First-principles data

crystal; symmetry; case; theory; cell volume per atom [Å3/atom]; measured
Zr2RuIn; P4/mmm; at 8 GPa; TPSS; 18.7; -
Ca3MgC4N8; R-3m; -; r2SCAN; 13.5; -
Pt2Si; P-62m; -; MACE-MPA-0 (machine-learned potential); 14.8; Pt2Si (I4/mmm): volume = 15.49 Å³/atom (diffraction)
tetragonal MgCd2Hg2Se5; I-4m2; -; r2SCAN; 28.6; -
orthorhombic HfAuIn; Cmcm; -; TM; 20.9; -
hexagonal BaNiCuSi; P-6m2; -; PBEsol; 19.9; -
trigonal KPtO6I; P312; -; MACE-MPA-0 (machine-learned potential); 16.2; -
trigonal Sn3C3Si2; P3m1; -; HSE06; 16.7; -
rhombohedral Ba3Sb2O8; R-3m; -1.2% biaxial strain in the (0001) plane; LDA; 16.4; -
CaScCu2Si2; P-3m1; -; MACE-MPA-0 (machine-learned potential); 17.9; -
tetragonal Ta4NiCo; I422; +1% uniaxial strain along [001]; BEEF-vdW; 15.8; -
tetragonal CuGa3As2Te2; P-4m2; -; PET-MAD-S 1.6 (machine-learned potential); 25.1; -